First-principles data

We ran r2SCAN+D3(BJ) on In$_{3}$GaTe$_{2}$Se$_{2}$ in No. 6 and found that its hole mass (harmonic mean over directions) is 0.209 m_e and its energy of mixing from In3GaSe4 and In3GaTe4 in the R3m structure is 10.28 meV/atom. We ran DFT-PBEsol on the Pd-Ni-Pt compound Pd$_{8}$NiPt$_{3}$ in No. 1 and found that its density of states within about 0.4 eV of the Fermi level is 1.703 states/eV per atom, its spin polarisation near the Fermi level is -20.69 % and its largest spin moment on one atom is 0.942 μB. We ran optB88-vdW on tin incorporated on the indium sublattice (SnIn) (site 1 of 3) in Au-In-Bi compound AuInBi in No. 156 (substitution level 1/12) (remark: doubtful: it includes the strain energy of another functional's geometry) and found that its substitution energy is 0.2 eV. We ran DFT-PBEsol on a neutral missing carbon atom (VC) in hafnium indium carbide MAX phase in No. 194 (periodic cell with 32 atoms) and found that its density of states within about 0.4 eV of the Fermi level is 0.339 states/eV per atom. When the (10-10) facet of Hf-Pt-Al compound HfPtAl in No. 189 (6.1 Å thick film) is calculated with DFT (LDA), the work function is 4.2 eV. Measurements on BaIn2O4 (monoclinic, P21/c) find a band gap of 2.8 eV (powder, diffuse reflectance). We ran DSH on barium indium oxide (BaIn$_{2}$O$_{4}$) in No. 11 and found that its calculated band gap is 4.9 eV. We ran hybrid DFT (HSE06) on the Ti-Rh-Ag compound Ti$_{4}$RhAg in No. 123 (remark: doubtful: it includes the strain energy of another functional's geometry) and found that its energy of formation is -0.4 eV per atom. We ran DFT (r2SCAN) on phosphorus incorporated on the germanium sublattice (PGe) in Si$_{4}$C$_{3}$Ge in No. 38 (substitution level 1/4) and found that its substitution energy is -1.7 eV. We ran hybrid DFT (HSE06) on the (11-20) scandium antimonide surface in No. 194 (10.2 Å thick film) and found that its calculated band gap is 0.0 eV. We ran DFT-PBEsol on barium strontium oxide (Ba$_{2}$Sr$_{2}$O$_{3}$) in No. 35 (remark: doubtful: the gap is so narrow that the bands may be inverted) and found that its hole mass (harmonic mean over directions) is 0.791 m_e. We ran hybrid DFT (HSE06) on zinc incorporated on the aluminum sublattice (ZnAl) in copper aluminum diselenide in No. 160 (substitution level 1/7) and found that its density of states within about 0.4 eV of the Fermi level is 0.140 states/eV per atom. We ran DFT (r2SCAN) on mercury incorporated on the indium sublattice (HgIn) (site 2 of 3) in indium aluminum phosphide (In$_{5}$AlP$_{6}$) in No. 25 (substitution level 1/10) and found that its substitution energy is 1.8 eV. When the (11-20) facet of beryllium zinc telluride (BeZnTe$_{2}$) in No. 156 (8.2 Å thick film) is calculated with hybrid DFT (HSE06), the calculated smallest direct gap is 3.254 eV. We ran AM05 on the (1 0 0) facet of Ca-Cu-Al compound CaCu$_{2}$Al$_{2}$ in No. 129 (6.2 Å thick film) and found that its surface energy is 1.3 J/m². When the (0 1 0) facet of Cu-Ni-Sn compound Cu$_{2}$Ni$_{3}$Sn$_{2}$ in No. 8 (3.9 Å thick film) is calculated with MACE-MPA-0 (machine-learned potential), the surface energy is 1.0 J/m². When a neutral missing selenium atom (VSe) (site 1 of 4) in tin platinum selenide (SnPtSe$_{4}$) in No. 164 (48-atom host supercell, chemical potentials taken from the elemental phases) is calculated with HSE06+D3(BJ) (remark: doubtful: it includes the strain energy of another functional's geometry), the defect formation energy is 2.6 eV. We ran DFT (r2SCAN) on neutral antisite titanium on the hafnium sublattice (TiHf) in hafnium titanium molybdenum nitride (HfTiMo$_{2}$N$_{2}$) in No. 6 (periodic cell with 24 atoms) and found that its mean outward shift of the defect site's first shell of neighbours is -0.051 Å and its largest shift of a host atom is 0.054 Å. We ran DFT (r2SCAN) on a (110) film of ZrTiO4 (about 7 Å thick ({100} on the underlying tetragonal axes), with S for the outermost O) and found that its ionization potential is 7.2 eV. We ran DFT (r2SCAN) on the Hf-Rh-Al compound Hf$_{2}$RhAl$_{3}$ in No. 166 and found that its lattice constant a is 5.252 Å and its lattice constant c is 12.54 Å. When rubidium rhenium iodide (Rb$_{2}$ReI$_{6}$) in No. 225 is calculated with DFT (r2SCAN) (remark: not the ground state), the largest spin moment on one atom is 2.335 μB. We ran PET-OMat-S (machine-learned potential) on Mg8Au2Cu4AlGa in P2/m and found that its energy of formation is -0.2 eV per atom. We ran hybrid DFT (HSE06) on a neutral native silver interstitial (Ag$_{\mathrm{i}}$) in rubidium silver oxide (RbAgO$_{2}$) in No. 47 (periodic cell with 32 atoms) and found that its calculated widest gap near the Fermi level is 1.275 eV, its calculated gap between filled and empty levels is 0.000 eV, its net spin moment of the cell is 0.994 μB and its largest spin moment on one atom is 0.105 μB. When the Mg-Ti-Au compound Mg$_{2}$TiAu$_{3}$ in No. 123 is calculated with PBEsol+DMFT, the largest lasting moment of a d shell in the paramagnet is 0.647 μB, the largest instantaneous moment of a d shell is 1.750 μB and the mass enhancement of the quasiparticles is 1.520. When nickel incorporated on the cobalt sublattice (NiCo) in Co-Pt-In compound CoPt$_{6}$In in No. 47 (substitution level 1/4) is calculated with DFT-PBEsol, the density of states within about 0.4 eV of the Fermi level is 1.028 states/eV per atom, the spin polarisation near the Fermi level is -0.54 %, the net spin moment of the cell is 1.916 μB and the largest spin moment on one atom is 2.145 μB. We ran HSE12s on a neutral native sulfur interstitial (S$_{\mathrm{i}}$) in Pb$_{2}$SnS$_{2}$Te in No. 156 (periodic cell with 36 atoms) and found that its calculated widest gap near the Fermi level is 0.949 eV and its calculated gap between filled and empty levels is 0.949 eV. We ran hybrid DFT (HSE06) on the (0 0 1) MgSi$_{2}$O$_{5}$ surface in No. 63 (19.2 Å thick film) and found that its ionization potential is 8.4 eV. We ran SG4 on the (1 0 0) facet of vanadium germanide (V$_{5}$Ge) in No. 65 (4.1 Å thick film) and found that its density of states within about 0.2 eV of the Fermi level is 1.266 states/eV per atom. When neutral antisite antimony on the indium sublattice (SbIn) (site 3 of 4) in In$_{3}$As$_{2}$Sb in No. 25 (24-atom host supercell, chemical potentials taken from the elemental phases) is calculated with hybrid DFT (HSE06) (remark: doubtful: it includes the strain energy of another functional's geometry), the defect formation energy is 1.9 eV. We ran DFT-PBEsol on the (1 0 0) AcZnPO surface in No. 129 (6.1 Å thick film) and found that its calculated band gap is 0.6 eV. When selenium incorporated on the sulfur sublattice (SeS) in a sheet of zirconium disulfide (with 3.12% selenium) is calculated with hybrid DFT (HSE06), the ionization potential is 7.1 eV. In the lab, TaN (phase not stated) shows a work function of 4.3 eV (film, approximate, gate metal). When the (10-10) ε-tantalum nitride surface in No. 189 (16.5 Å thick film) is calculated with DFT (r2SCAN), the work function is 4.6 eV. When the Pd-Zn-Al compound Pd$_{5}$Zn$_{4}$Al in No. 123 is calculated with DFT-PBEsol, the volume is 14 Å³ per atom.